Calculated properties

DFT-r2SCAN run on SnZnS2 [C2] finished: mean atomic volume = 22.9 A^3/atom
PET-OMAD-S (machine-learned potential) run on TaZrB4 [P6/mmm] finished: mean atomic volume = 9.5 A^3/atom
MACE-MPA-0 (machine-learned potential) run on ordered CuS0.5Te0.5 [P-4m2], biaxially strained by +0.8% in the (100) plane finished: mean atomic volume = 21.5 A^3/atom
MACE-MPA-0 (machine-learned potential) run on MgMo4AlC2 [P-6m2] finished: mean atomic volume = 13.8 A^3/atom
DFT-r2SCAN run on MgCuAs [P4/nmm] finished: mean atomic volume = 16.4 A^3/atom; vs lab value: volume 16.31 Å³/atom (diffraction)
PET-OMat-S+D3(BJ) (machine-learned potential) run on AgSi2P3 [Imm2] finished: mean atomic volume = 19.0 A^3/atom
HSE12s+SOC run on Ni2ZrGe2 [I4/mmm] finished: mean atomic volume = 14.5 A^3/atom
DFT-HSE06 run on LaCoNiP2 [I-4m2], +1% biaxial strain in the (001) plane finished: mean atomic volume = 16.1 A^3/atom
SevenNet-0+D3(BJ) (machine-learned potential) run on AsTaO4 [Cmc21] finished: mean atomic volume = 13.0 A^3/atom
vdW-DF run on potassium hydrogen fluoride [R-3m] finished: mean atomic volume = 18.0 A^3/atom; vs lab value: KHF2 (I4/mcm): volume 13.68 Å³/atom (diffraction)
DFT-r2SCAN run on Hf3TaO [Pm-3m], under uniaxial strain of +1.5% in the [110] direction finished: mean atomic volume = 17.6 A^3/atom
TPSS run on lead diselenide [I4/mcm] finished: mean atomic volume = 27.1 A^3/atom